First-principles data

According to DFT-r2SCAN, Sr2AuZn3Sn4 in P-4m2, No. 115 has a mean Bader basin volume (Sr) of 20.6 Å³, a mean Bader basin volume (Au) of 27.7 Å³, a mean Bader basin volume (Zn) of 19.7 Å³ and a mean Bader basin volume (Sn) of 29.4 Å³. At the r2SCAN+rVV10 level, P4S10 (phosphorus pentasulfide) in P-1, No. 2 shows an electron density of states mass of 3.4 m_e, an effective density of conduction states at 300 K of 1.6e+20 per cm³, a distance to the next conduction band of 0.01 eV, a hole mass of 3.9 m_e, a hole density of states mass of 6.4 m_e and an effective density of valence states at 300 K of 4.1e+20 per cm³. At the r2SCAN+rVV10 level, Rb3Np2ZrS6 in C2/m, No. 12 shows a sizes of spin moments (with spin-orbit coupling, Np) of 3.51 μB and a sizes of spin moments (with spin-orbit coupling, Zr) of 0.36 μB. At the r2SCAN+rVV10 level, CuScTe2 in P-421m shows an electrons per atom (filled shells, Cu 3d) of 9.8, a band centre from the valence band top (filled shells, Cu 3d) of -2.39 eV, an electrons per atom (filled shells, Sc 3d) of 1.8, a band centre from the valence band top (filled shells, Sc 3d) of -2.83 eV, an electrons per atom (filled shells, Te 5s) of 1.8 and a band centre from the valence band top (filled shells, Te 5s) of -11.57 eV. According to r2SCAN+rVV10, Ag2Te3 in R-3m has a resistivity times mean free path along worst axis of 12.3 ×10⁻¹⁶ Ω m². According to DFT-r2SCAN, C40 HfSn2 has an elastic constant (C11) of 194 GPa, an elastic constant (C12) of 48.8 GPa, an elastic constant (C13) of 45.9 GPa, an elastic constant (C33) of 251 GPa and an elastic constant (C44) of 42.0 GPa. According to DFT-HSE06, Li2Pu2Br7 in P-1 has a calculated band gap of 0.69 eV. At the r2SCAN+rVV10 shifted to the HSE06 gap level, C18H16FNO2 in P21, No. 4 shows a refractive index at 589 nm (at 19° from c) of 1.60, a refractive index at 589 nm (along b) of 1.86 and a refractive index at 589 nm (at 35° from a) of 2.08. At the DFT-r2SCAN level, EuPt2InSi in P4/nmm shows a calculated band gap of 0.00 eV. According to DFT-HSE06, Rb2TlGaF6 in Fm-3m, No. 225 has a calculated band gap of 5.69 eV. According to r2SCAN+rVV10 shifted to the HSE06 gap, Ca2AtBr3 in R-3m, No. 166 has a refractive index at long wavelengths of 1.84, an electronic permittivity of 3.39, a refractive index at 589 nm of 1.89, a birefringence at long wavelengths of 0.010, a birefringence at 589 nm of 0.009 and a Abbe number of 28. According to DFT-r2SCAN, Tl2Ga2Sb2O7 in P-3m1 has an electrons per atom (filled shells, Tl 6s) of 1.8, a band centre from the valence band top (filled shells, Tl 6s) of -2.78 eV, an electrons per atom (filled shells, Tl 6p) of 0.6, a band centre from the valence band top (filled shells, Tl 6p) of -2.48 eV, an electrons per atom (filled shells, Ga 4s) of 0.5 and a band centre from the valence band top (filled shells, Ga 4s) of -5.71 eV. At the DFT-r2SCAN level, NiPt3B2 in C2/m shows a mean Bader basin volume (Ni) of 9.8 Å³, a mean Bader basin volume (Pt) of 16.8 Å³ and a mean Bader basin volume (B) of 6.2 Å³. According to r2SCAN+rVV10, Tl5Ca3Cl12 in P-62m, No. 189 has an interband ε2 (3 eV) of 0.21 and an interband ε2 (5 eV) of 2.2. According to DFT-r2SCAN, BaBi2O5 in Cmcm, No. 63 has an elastic constant (C44) of 33.2 GPa, an elastic constant (C55) of 34.7 GPa and an elastic constant (C66) of 11.0 GPa. According to r2SCAN+U, MgCo4O8 in C2/m, No. 12 has an electron mass (along b) of 5.2 m_e, an electron mass (at 7° from a) of 9.9 m_e and an electron mass (at 7° from the normal to the ab plane) of 23 m_e. At the DFT-r2SCAN level, La6Co2Zn in Immm shows a mean Bader charge (La) of 0.69 e, a mean Bader charge (Co) of -1.40 e and a mean Bader charge (Zn) of -1.33 e. According to r2SCAN+rVV10, Ba3BiAs in P21/c, No. 14 has a gap slope with pressure of -8.4 meV/GPa, a calculated gap slope with log volume of 0.19 eV, a calculated least direct gap slope with log volume of -0.29 eV and a hydrostatic bulk modulus of 22.5 GPa. In experiments on HgS (P3221), the band gap is 2.0 eV (α (cinnabar, hexagonal)) and the band gap is 2.1 eV (cinnabar (alpha), direct). At the GW (G0W0 from r2SCAN) level, cinnabar (mercury sulfide) shows a calculated least direct gap of 2.40 eV, a quasiparticle weight at valence top of 0.76, a quasiparticle weight at conduction bottom of 0.79, a calculated band gap with spin-orbit coupling of 2.34 eV and a calculated least direct gap with spin-orbit coupling of 2.40 eV. At the DFT-r2SCAN level, SrCo2In5 in Immm shows a field gradient Vzz (Sr) of 4.06 ×10²¹ V/m², a field gradient's asymmetry (Sr) of 0.11, a quadrupole coupling size (Sr) of 29.9 MHz, a highest NQR line (Sr) of 4.99 MHz, a field gradient Vzz (Co) of -3.00 ×10²¹ V/m² and a field gradient's asymmetry (Co) of 0.74. According to DFT-HSE06, Ce2Ac2O7 in Fd-3m has a calculated band gap of 4.06 eV. According to DFT-r2SCAN, Y4Pt3Cu in Pmm2, No. 25 has a width of hyperbolic range of 0.00 eV and a mean interband ε2 from 800 to 2500 nm of 33. According to r2SCAN+rVV10 shifted to the HSE06 gap, C18H14O3 in P-1, No. 2 has a refractive index at long wavelengths of 1.96, an electronic permittivity of 3.84, a refractive index at 589 nm of 2.28, a birefringence at long wavelengths of 0.638, a birefringence at 589 nm of 1.331 and an onset of direct absorption at 1 per μm of 1.91 eV. At the r2SCAN+rVV10 level, AgCN4H4 in P-1 shows a hole mass (at 19° from the normal to the bc plane) of 0.72 m_e, a hole mass (at 13° from [111]) of 1.4 m_e and a hole mass (at 21° from [01−1]) of 10 m_e. In the lab, SmPd2Ga2 (I4/mmm) shows a volume of 18.52 Å³/atom (298 K, diffraction). According to DFT-r2SCAN, SmPd2Ga2 in I4/mmm, No. 139 has a volume of 18.6 Å³ per atom. According to DFT-HSE06, RbTlTe5 in Cm, No. 8 has a calculated least direct gap of 0.83 eV, a calculated band gap with spin-orbit coupling of 0.37 eV and a calculated least direct gap with spin-orbit coupling of 0.77 eV. At the DFT-r2SCAN level, SrPt in Cmcm, No. 63 shows an absorption of a small sphere in water (400 to 700 nm) of 14 μm²/μm³ and an absorption of a small sphere in water (700 to 1350 nm) of 5.7 μm²/μm³. According to r2SCAN+U, MnIn2SnO6 in R3 has a shear modulus of 64.6 GPa, a Young's modulus of 172 GPa, a Poisson ratio of 0.33, a density of 6.69 g/cm³, a hydrostatic bulk modulus of 165 GPa and a universal anisotropy index of 0.21. At the DFT-r2SCAN level, HfTi2Ni3PdAs4 in Pm, No. 6 shows a formation energy of -0.77 eV per atom. At the r2SCAN+rVV10 level, Li2PbThSe4 in P2/m, No. 10 shows a field gradient Vzz (Pb) of 6.21 ×10²¹ V/m², a field gradient's asymmetry (Pb) of 0.24, a field gradient Vzz (Th) of -12.8 ×10²¹ V/m², a field gradient's asymmetry (Th) of 0.79, a quadrupole coupling size (Th) of 965 MHz and a highest NQR line (Th) of 264 MHz. At the DFT-r2SCAN level, ordered ScTe0.5S0.5 in P63/mmc, No. 194 shows a volume of 21.0 Å³ per atom. At the GW (G0W0 from r2SCAN) level, stillwellite-type PrGeBO5 in P31, No. 144 (remark: 4f levels left out) shows a calculated band gap of 7.13 eV.